Simulation summary

BaNiP₂ in Pmma was studied in r²SCAN, where its volume per atom equals 24.0 Å³/atom.
Li₃NiCo₂O₆ in C2/m was studied in r2SCAN+U, where its volume per atom equals 8.1 Å³/atom.
Within HSE06, RbBaYF₆ in P-6 is found to have a volume per atom of 15.8 Å³/atom.
Within r2SCAN+D3, Sr₂BiI₂ in R-3m is found to have a volume per atom of 42.3 Å³/atom.
Within r²SCAN, MgScAlO₄ in R3m is found to have a volume per atom of 10.8 Å³/atom.
As measured, AgAuCl4 (C2/c) has a volume of 24.88 Å³/atom (diffraction). AgAuCl₄ in P2₁/c was studied in rev-vdW-DF2, where its volume per atom equals 24.9 Å³/atom.
Within r²SCAN, LiOsMoO₆ in P321 is found to have a volume per atom of 10.2 Å³/atom.
V₂BeP in Amm2 (nonmagnetic calculation) was studied in r²SCAN, where its volume per atom equals 11.3 Å³/atom.
Experimentally, MnSe (P63mc) has a volume of 24.70 Å³/atom (diffraction). MnSe in P-6m2 was studied in PBE, where its volume per atom equals 19.3 Å³/atom.
Within HSEsol, Rb₂PdAs₂ in Cmcm is found to have a volume per atom of 30.0 Å³/atom.
FeOCl·H₂O in P2₁ was studied in r²SCAN, where its volume per atom equals 13.9 Å³/atom.
Experimentally, Eu2SiS4 (P21/m) has a volume of 23.93 Å³/atom (100 K, diffraction). Eu₂SiS₄ in P2₁/m was studied in PBE, where its volume per atom equals 23.9 Å³/atom.